First-principles data

* Ta₂ZrC₃ (Pmmn), N atom occupying a C lattice site (next to 2 Ta and 4 Zr), 8.33% N: PBE density of electronic states g(E) within roughly 0.4 eV on either side of the Fermi level 0.293 states/eV per atom
* zinc-blende BeS (F-43m): BLYP highest phonon frequency at q = 0 for the cell used in the calculation 631.0 1/cm
* NbTaVC₃ (P3m1): LDA density of electronic states g(E) within roughly 0.4 eV on either side of the Fermi level 0.448 states/eV per atom
* Ga₄PAsSb₂ (010) surface (Cm), 6.2 Å film: HSE06@PBE electron affinity χ 4.60 eV
* TaMoSe4 (Cm), sheet, 3 layers: r2SCAN work function Φ 5.64 eV
* AlGa₂As₂Sb (100) surface (Imm2), 4.2 Å film: PBE ⟨d_NN⟩ 2.476 Å, film thickness measured between the outermost atomic centers 3.757 Å, shortest interatomic contact 2.421 Å
* GaAuLi₂ (F4̄3m), Ge atom occupying a Ga lattice site, 1 in 8: MACE-MPA-0 (machine-learned potential) ΔE_sub 0.10 eV
* LaCsS₂ (R3̄m), neutral Cs vacancy defect, under +2% of biaxial strain in the (0001) plane (on the ordered crystal's own axes), 28-atom cell: PBEsol total spin magnetic moment of the cell 0.999 Bohr magnetons, largest atomic spin magnetic moment 0.080 Bohr magnetons
* BaMg2Al2 (Cm): PBE lattice parameter a 13.65 Å, unit-cell edge length b 4.472 Å, c 10.29 Å
* NiRhAs (P4/nmm), neutral As vacancy defect, 24-atom cell: PBEsol mean radial shift ⟨Δr⟩ of the defect's first neighbours (negative if inward) -0.025 Å, maximum host-atom displacement Δr_max 0.046 Å
* Sn₂ZrS₆ (C2/m), sheet, 2 layers: GLLB-SC hole eff. mass (directional harmonic avg.) 0.523 mₑ
* Al₂NiRu (Fm3̄m), Ga atom occupying an Al lattice site, 1 in 16: PBEsol density of electronic states g(E) within roughly 0.4 eV on either side of the Fermi level 0.366 states/eV per atom
* Ti₄Si₃Ge (Fmmm): PBE density of electronic states g(E) within roughly 0.4 eV on either side of the Fermi level 0.622 states/eV per atom
* GaIn₂Sb₃ (I4̄m2): PBEsol E_form -0.07 eV atom⁻¹
* Mn₂SrO₄ (C2/c), Zn atom occupying a Mn lattice site (site 1 of 2), 1 in 8: PBE+U total spin magnetic moment of the cell 3.004 Bohr magnetons, largest atomic spin magnetic moment 3.786 Bohr magnetons
* Al₂InScN₄ (112̄0) surface (P3m1), 5.0 Å film: B3LYP electron affinity χ 2.91 eV
* HgCsF₃ (P4/mmm), neutral Cs vacancy defect, under -1.2% of biaxial strain in the (001) plane, 30-atom cell, from the pure elements: PBE (remark: doubtful: it includes the strain energy of another functional's geometry) formation energy E_f 4.65 eV
* CdAg₃ (0001) surface (P6₃/mmc), 7.1 Å film: PBE work function Φ 4.25 eV
* CoI₂ (P3̄m1), sheet, 4 layers: rev-vdW-DF2 work function Φ 4.80 eV
* 2H-SiC (101̄0) surface, 10.7 Å film, hydrogen-capped: r2SCAN slab thickness between the outermost non-H nuclei 8.828 Å, minimum pair distance r_min (H atoms omitted) 1.869 Å
* TiNiAl4 (Amm2): MEAM (force field) polycrystalline shear modulus in the Voigt-Reuss-Hill approximation 48.53 GPa, modulus of elasticity (Hill average) 129.1 GPa, ν_H 0.330, polycrystalline P-wave velocity 6.959 km/s, transverse elastic wave velocity in the polycrystal 3.503 km/s, Debye temperature derived from elastic moduli 474.1 K
* B2 CoAl (Pm-3m): PW91 density of electronic states g(E) within roughly 0.4 eV on either side of the Fermi level 0.418 states/eV per atom
* Ta3Si5Ge (C2): r2SCAN (remark: doubtful: it includes the strain energy of another functional's geometry) TaSi₂–TaGe₂ mixing energy (P6222 endmembers as reference) 12.83 meV per atom
* β-H₂NiO₂, sheet, 3 layers: PW91 computed VBM–CBM gap 1.05 eV [experimental value: bulk H2NiO2 (P-3m1): band gap = 3.5 eV (powder, UV-Vis diffuse reflectance edge)]